In3GaScAlN6 (Cm) was studied in PBEsol, where its volume equals 13.7 Å3/atom. β-Zn2V2O7 was studied in PW91 (remark: doubtful: it includes the strain energy of another functional's geometry), where its ΔE_f equals -2.13 eV per atom. Within r²SCAN, P substituting for O in rhombohedral BiFeO3 (R3c) (1 in 18) is found to have a M_tot per cell of 1 Bohr magnetons and a maximum local spin moment of 3.748 Bohr magnetons. Ca3ZnO4 (P-43m) was studied in HSEsol, where its calculated band gap E_g equals 3.81 eV. TiSSe (P3m1) was studied in r2SCAN+rVV10, where its DOS near E_F (about ±0.4 eV) equals 0.210 states/eV per atom. Within PBE, CoNiGeSi (Pmn21) is found to have a lattice constant a of 3.259 angstrom, a lattice parameter b of 5.304 angstrom, a lattice parameter c of 5.868 angstrom, a ρ of 7.151 g/cm3, a mean nearest-neighbor separation of 2.306 angstrom and a minimum interatomic distance of 2.260 angstrom. Within PBEsol, a (0001)-oriented surface of Fe2Ni (P-3m1) (d_slab = 4.8 Å) is found to have a mean nearest-neighbor separation of 2.322 angstrom, a slab thickness between the outermost nuclei of 3.611 angstrom and a minimum interatomic distance of 2.310 angstrom. A (010)-oriented surface of BeCd2SSe2 (Imm2) (d_slab = 6.1 Å) was studied in SCAN, where its CBM depth below vacuum equals 3.73 eV. A nitrogen-on-carbon substitution (N_C) (site 1 of 2) in 4H-SiC (6.25% N-doped, under -1.5% (0001) epitaxial strain) was studied in PBE, where its lattice constant a equals 3.047 angstrom, its lattice parameter c equals 10.16 angstrom, its avg. dopant–NN distance (4 neighbors) equals 1.918 angstrom and its relative change in volume per atom equals -0.258 %. SrPbZrRuO6 (I-4) was studied in MACE-MPA-0 (machine-learned potential), where its highest Γ-point phonon frequency of the simulation cell equals 715.3 cm^-1 and its Sr2ZrRuO6–Pb2ZrRuO6 mixing energy (I4/m endmembers as reference) equals 4.196 meV per atom. Within MACE-MPA-0 (machine-learned potential), a (100)-oriented surface of Hf2GeSi3 (C2) (d_slab = 6.6 Å) is found to have a γ_surf of 1.60 J m⁻². A gallium-on-zinc substitution (Ga_Zn) in Cd3ZnSe2Te2 (P3m1) (site fraction 1/4) was studied in r²SCAN (remark: doubtful: the moment doesn't fit the electron count, so bands are partly filled on this k-mesh), where its M_tot per cell equals 0.556 Bohr magnetons and its maximum local spin moment equals 0.124 Bohr magnetons. A (11-20)-oriented surface of Cs2HF (R-3m) (d_slab = 6.6 Å) was studied in PBEsol+D3(BJ) (remark: doubtful: it includes the strain energy of another functional's geometry), where its γ_surf equals 0.35 J m⁻². A neutral selenium-on-molybdenum antisite (Se_Mo) (site 4 of 4) in Mo4SSe7 (P3m1) (36-atom simulation cell) was studied in HSE06 (remark: doubtful), where its M_tot per cell equals 0.222 Bohr magnetons and its maximum local spin moment equals 0.099 Bohr magnetons. Within PBE, Se substituting for As (8-fold site) in RbCd4As3 (R-3m) (1 in 12) is found to have a DOS near E_F (about ±0.4 eV) of 0.102 states/eV per atom. LiGe2N3 (Cmc21) was studied in PET-MAD-S 1.6 (machine-learned potential), where its volume equals 11.0 Å3/atom. The (100) surface of Ni3Fe (Pmmn) (8.0 Å film) was studied in PBEsol, where its DOS near E_F (about ±0.2 eV) equals 1.065 states/eV per atom, its spin polarization ratio near the Fermi energy equals -65.18 % and its maximum local spin moment equals 2.883 Bohr magnetons. A (11-20)-oriented surface of Al2PSb (R3m) (d_slab = 8.2 Å) was studied in PBEsol, where its γ_surf equals 0.62 J m⁻². Within PBEsol, a neutral tin-on-germanium antisite (Sn_Ge) (next to 2 Ge, 1 Si and 1 Sn) in Sn3Ge4Si3 (P1) (vs. pure elements, 30 atoms/cell) is found to have an energy of formation of 0.14 eV. Within EAM (force field), body-centered cubic Au is found to have a volume of 18.0 Å3/atom. Measurements on Au (Fm-3m) find a volume of 16.88 Å³/atom (293 K, diffraction). A neutral tin-site vacancy (V_Sn) in Na2CoSnO4 (C2/m) (32-atom simulation cell) was studied in PBE, where its M_tot per cell equals 16 Bohr magnetons and its maximum local spin moment equals 2.693 Bohr magnetons. Within r²SCAN, PtAu (R-3m) is found to have a calculated band gap E_g of 0.00 eV. Experiment gives Au0.5Pt0.5 (alloy) a band gap of 0 eV (metallic, no gap). Within PBEsol, the (100) surface of TiVO4 (Cmmm) (9.7 Å film) is found to have a γ_surf of 0.73 J m⁻². A neutral nitrogen-site vacancy (V_N) (site 3 of 3) in Sc4InN5 (R-3m) (vs. pure elements, 30 atoms/cell) was studied in PET-OMat-S (machine-learned potential), where its energy of formation equals 3.72 eV. HfTiSi2 (Pmn21) was studied in PBEsol, where its DOS near E_F (about ±0.2 eV) equals 0.276 states/eV per atom. Within PBEsol, a (11-20)-oriented surface of In4NPAs2 (R3m) (d_slab = 4.1 Å) is found to have a VBM depth below vacuum of 5.37 eV. A (010)-oriented surface of Y2Hf2O7 (C2/m) (d_slab = 4.7 Å) was studied in LDA, where its VBM depth below vacuum equals 5.14 eV. TaNb2C3 (Immm) was studied in PBE, where its DOS near E_F (about ±0.2 eV) equals 0.338 states/eV per atom. A neutral selenium-site vacancy (V_Se) (site 3 of 3) in Sb4Te3Se3 (P1) (vs. pure elements, 30 atoms/cell) was studied in PET-OMAD-S (machine-learned potential), where its energy of formation equals 1.67 eV. Within PBE, monoclinic WP2 (remark: doubtful: it includes the strain energy of another functional's geometry) is found to have a ΔE_f of -0.38 eV per atom. Within SevenNet-0 (machine-learned potential), an antimony-on-sulfur substitution (Sb_S) in cinnabar (HgS) (P3221) (site fraction 1/12) is found to have a substitutional energy of 0.44 eV. Within rev-vdW-DF2, a sheet of GeBiSbTe4 (R3m) (1 layer) is found to have a calculated lowest direct bandgap of 0.942 eV. In the lab, bulk GeBiSbTe4 (trigonal, R-3m) shows a band gap of 0.2 eV.